{"formula": "Na2 S4 Si1 Zn1", "sg": "I-4, tetragonal", "case": "at 2 GPa", "xc": "r2SCAN", "hole mass (harmonic mean over directions) [m_e]": 0.728, "elastic constant C11 [GPa]": 96.38, "elastic constant C12 [GPa]": 37.45, "elastic constant C13 [GPa]": 41.03, "elastic constant C33 [GPa]": 38.42}
{"formula": "Zn2WMoN4", "sg": "P-6m2", "xc": "r2SCAN", "volume [Å³ per atom]": 10}
{"formula": "Fe5BGe2", "sg": "I4/mcm", "xc": "PET-OMat-S (machine-learned potential)", "lowest optical phonon at the zone centre (negative if imaginary) [cm⁻¹]": -166.1}
{"formula": "Ni1 Pd5 Si6", "sg": "C2/m, monoclinic", "xc": "PBEsol", "density of states within about 0.4 eV of the Fermi level [states/eV per atom]": 0.367}
{"formula": "C4 Sc1 Zr1", "sg": "P6/mmm, hexagonal", "xc": "WC", "density of states within about 0.2 eV of the Fermi level [states/eV per atom]": 0.273}
{"formula": "tetragonal copper cadmium germanium selenide", "case": "-4.5% biaxial strain in the (100) plane", "xc": "HSE06", "theoretical smallest direct gap [eV]": 0.855, "energy relative to the unstrained cell [meV/atom]": 20.89, "mean in-plane stress, positive in tension [GPa]": -3.240, "expt.": "unstrained Cu2CdGeSe4 (tetragonal stannite, I-42m): band gap 1.2 eV (single crystal, 300 K, optical absorption)"}
{"formula": "Cd1 O4 Sn3", "sg": "Amm2, orthorhombic", "xc": "r2SCAN", "remark": "doubtful: it includes the strain energy of another functional's geometry", "formation energy [eV per atom]": -1.3}
{"formula": "La1 P1 S1", "sg": "Pnma, orthorhombic", "case": "+3% uniaxial strain along [100], other dimensions held", "xc": "r2SCAN", "hole mass (harmonic mean over directions) [m_e]": 2.610, "energy relative to the unstrained cell [meV/atom]": 8.369, "uniaxial stress, positive in tension [GPa]": 3.732}